Ta2Co2AlSb in I-42d, no. 122 by r2SCAN meta-GGA => average volume per atom 16.4 Å^3/atom
YF3 in P-3c1, no. 165 by r2SCAN+rVV10 => magnetization M 0.00 μB per atom
Sc2IF5 in Cmmm, no. 65 by r2SCAN meta-GGA => average volume per atom 21.7 Å^3/atom
Y2C electride (10-17) in R-3m, no. 166 by r2SCAN+rVV10 => work function 2.94 eV [measured: Y2C (R-3m): work function = 2.9 eV (polycrystal, photoelectron spectroscopy)]
Sr5PbIr4O18 in P1 by r2SCAN meta-GGA => magnetization M 0.00 μB per atom
SrThSbS (110) in P4/nmm, no. 129 by r2SCAN+rVV10 => work function 2.88 eV
Pt8AsTe7 in R3m, no. 160 by r2SCAN meta-GGA => bulk modulus B0 50 GPa
ZrVIr in Amm2, no. 38, He at an interstitial site by r2SCAN meta-GGA => ΔM_tot of the cell on adding one He atom 0.00 Bohr magnetons